Computed values

Formula; Symmetry; Theory; Volume [Å³ per atom]; observed
triclinic S24Sc23Se24Sn; P-1; r²SCAN; 21.6; -
Ni8RhGa; Cmmm; GGA-PBEsol; 11.0; -
hexagonal Ca7Cl2H12; P-6; r²SCAN; 13.1; -
rock-salt LaTe; Fm-3m; r²SCAN+rVV10; 33.7; volume 33.11 Å³/atom (diffraction)
rhombohedral Al2CdO4; R3m; r²SCAN; 10.8; -
orthorhombic LiOH·H2O; C222_1; r²SCAN+rVV10; 7.3; LiH3O2 (C2/m): volume 7.59 Å³/atom (diffraction)
monoclinic Be7HgTe8; Cm; r²SCAN+rVV10; 23.9; -
trigonal CoSe2; P-3m1; r²SCAN+rVV10; 17.7; CoSe2 (Pa-3): volume 16.76 Å³/atom (diffraction)